DFT results

Within GGA-PBE, rutile germanium dioxide (+1.6% uniaxial strain along [100]) is found to have a calculated band gap of 1.24 eV. Experimentally, unstrained GeO2 (rutile, P42/mnm) has a band gap of 4.68 eV (10 K, optical absorption). Within GGA-PBE, orthorhombic Nb1 O7 Y3 in Cmmm, orthorhombic is found to have a D_calc of 5.211 g cm⁻³, a mean nearest-neighbour (NN) spacing of 2.103 Å, a length of lattice vector a of 7.410 Å, a lattice parameter b of 10.61 Å, a c of 3.824 Å and a mean distance between the Y site and its first-shell neighbors of 2.378 Å. rocksalt scandium nitride in Fm-3m, cubic (-2.25% biaxial strain in the (001) plane) was studied in WC, where its calculated band gap equals 0.00 eV. In experiments on unstrained ScN (Fm-3m), the band gap is 0.9 eV. hexagonal tungsten disilicide was studied in SevenNet-0 (machine-learned potential), where its cell volume per atom equals 13.7 Å³ per atom. In the lab, WSi2 (I4/mmm) shows a volume of 13.48 Å³/atom (diffraction). Within PBE+D3(BJ), monoclinic O5 Ta1 V1 in P2₁/m, monoclinic is found to have a length of lattice vector a of 6.476 Å, a lattice parameter b of 3.754 Å, a c of 6.998 Å, a D_calc of 6.089 g cm⁻³, a mean nearest-neighbour (NN) spacing of 1.794 Å and an angle between the a and c axes of the conventional cell of 90.45 °. cubic Li3 Ti1 in Pm-3m, cubic was studied in r²SCAN, where its cell volume per atom equals 18.1 Å³ per atom. Within GGA-PBEsol, rhombohedral In3 O6 Y1 in R3, rhombohedral is found to have an enthalpy of formation of -2.14 eV atom⁻¹. delta-MgB₂H₈ (-1% biaxial strain in the (100) plane) was studied in optB86b-vdW (remark: doubtful), where its hole effective mass mh* harmonically averaged over directions equals 2.035 m_0.